According to vdW-DF, LaAgO in P4/nmm (remark: without LO-TO splitting) has an ω_max(Γ) of 417 cm^-1.

At the r2SCAN meta-GGA level, tetragonal Rb2TaSCl5 in No. 107 (remark: without LO-TO splitting) shows an ω_max(Γ) of 474 cm^-1.

According to DFT (PBEsol), AgNiIn3 in P3m1 (remark: without LO-TO splitting) has an ω_max(Γ) of 206 cm^-1.

At the vdW-DF3-opt1 level, CrB-type YGe in Cmcm (+1.6% biaxial strain in the (001) plane) (remark: without LO-TO splitting) shows an ω_max(Γ) of 206 cm^-1.

At the HSE06 hybrid DFT level, MnPt2Ga in P4/mmm (remark: not the ground state; without LO-TO splitting) shows an ω_max(Γ) of 227 cm^-1.

At the PET-OMAD-S (machine-learned potential) level, tetragonal Sr2Ir2GaSn in No. 99 (remark: without LO-TO splitting) shows an ω_max(Γ) of 212 cm^-1.

According to DFT-LDA, half-Heusler TiPtGe (uniaxial [001] strain of +2%, laterally clamped) (remark: without LO-TO splitting) has an ω_max(Γ) of 243 cm^-1.

At the DFT (PBEsol) level, trigonal CrCdAlF6 in No. 149 (remark: doubtful: it relaxed to a cell whose proportions differ from the given one's by over 8%; without LO-TO splitting) shows an ω_max(Γ) of 460 cm^-1.

At the r2SCAN meta-GGA level, monoclinic Ba2Sn3O8 in No. 12 (-1.5% (001) biaxial strain) (remark: without LO-TO splitting) shows an ω_max(Γ) of 622 cm^-1.

According to MACE-MPA-0 (machine-learned potential), cubic Ba2RuTlO6 in No. 225 (constrained to the Ba2RuAlO6 lattice) (remark: without LO-TO splitting) has an ω_max(Γ) of 890 cm^-1.

At the PET-OMat-S (machine-learned potential) level, monoclinic Ca2Mg3Pd2 in No. 12 (+2% (001) biaxial strain) (remark: without LO-TO splitting) shows an ω_max(Γ) of 271 cm^-1.

According to HSE06 hybrid DFT, cubic iron disilicide in No. 225 (remark: without LO-TO splitting) has an ω_max(Γ) of 327 cm^-1.

At the r²SCAN+D3(BJ) level, triclinic PdSe2Br6 in No. 2 (remark: without LO-TO splitting) shows an ω_max(Γ) of 278 cm^-1.

At the WC level, SrAuZnGa in R3m (remark: without LO-TO splitting) shows an ω_max(Γ) of 206 cm^-1.

According to r2SCAN meta-GGA, orthorhombic copper germanium telluride in No. 44 (+1% (010) biaxial strain) (remark: without LO-TO splitting) has an ω_max(Γ) of 217 cm^-1.

According to r²SCAN+D3(BJ), rhombohedral aluminum monotelluride in No. 160 (at a pressure of 8 GPa) (remark: without LO-TO splitting) has an ω_max(Γ) of 497 cm^-1.

According to PBEsol+D3(BJ), trigonal Cd2Al2Se5 in No. 164 (remark: without LO-TO splitting) has an ω_max(Γ) of 464 cm^-1.

At the HSE06 hybrid DFT level, MnCo2Pt in P4/mmm (remark: without LO-TO splitting) shows an ω_max(Γ) of 261 cm^-1.

At the DFT (PBEsol) level, KNbO3 in Amm2 (+2.25% shear strain between [001] and [100]) (remark: without LO-TO splitting) shows an ω_max(Γ) of 582 cm^-1. When unstrained KNbO3 (orthorhombic perovskite, Amm2) is measured, the highest zone-centre phonon is 601 cm⁻¹ (ceramic, Raman).

At the r2SCAN meta-GGA level, chalcopyrite copper indium diselenide (remark: without LO-TO splitting) shows an ω_max(Γ) of 211 cm^-1. Measurements on it find a highest zone-centre phonon of 212 cm⁻¹ (unpolarised far-infrared reflectivity).

According to DFT (PBEsol), KBaRu2O6 in Pmmm (remark: without LO-TO splitting) has an ω_max(Γ) of 705 cm^-1.

According to HSE06 hybrid DFT, L21 NbRu2Al (uniaxial [111] strain of +1%) (remark: without LO-TO splitting) has an ω_max(Γ) of 313 cm^-1.

At the DFT (PBEsol) level, cubic MoSnO4 in No. 198 ((001)-plane biaxial strain: +3%, cell clamped out of plane) (remark: without LO-TO splitting) shows an ω_max(Γ) of 917 cm^-1. In the lab, MoSnO4 (P213) shows a highest zone-centre phonon of 911 cm⁻¹ (nanostructure, Raman).

At the SOGGA11 level, rhombohedral SrSiF in No. 166 (remark: doubtful: it relaxed to a cell whose proportions differ from the given one's by over 8%; without LO-TO splitting) shows an ω_max(Γ) of 376 cm^-1.

According to DFT (PBEsol), trigonal ScAgS2 in No. 156 (remark: without LO-TO splitting) has an ω_max(Γ) of 356 cm^-1.

At the r2SCAN meta-GGA level, trigonal barium digermanide in No. 164 (remark: without LO-TO splitting) shows an ω_max(Γ) of 212 cm^-1.

At the SevenNet-0+D3(BJ) (machine-learned potential) level, orthorhombic Lu4S3O4 in No. 38 (remark: without LO-TO splitting) shows an ω_max(Γ) of 581 cm^-1.

According to MACE-MPA-0 (machine-learned potential), ScAlTa2O8 in P2/m (remark: without LO-TO splitting) has an ω_max(Γ) of 796 cm^-1.

At the DFT (PBEsol) level, rhombohedral Al3B4N7 in No. 160 (remark: without LO-TO splitting) shows an ω_max(Γ) of 1223 cm^-1.

At the DFT (PBEsol) level, Mg2YZn3 in P4/mmm (remark: without LO-TO splitting) shows an ω_max(Γ) of 238 cm^-1.

At the rVV10 level, hexagonal vanadium disulfide in No. 194 (remark: without LO-TO splitting) shows an ω_max(Γ) of 410 cm^-1. When VS2 (P-3m1) is measured, the highest zone-centre phonon is 390 cm⁻¹ (powder, 5 K, far-infrared absorption in a CsI pellet).

According to r2SCAN meta-GGA, tetragonal Zn4S3Se in No. 115 (at a pressure of 4 GPa) (remark: without LO-TO splitting) has an ω_max(Γ) of 348 cm^-1.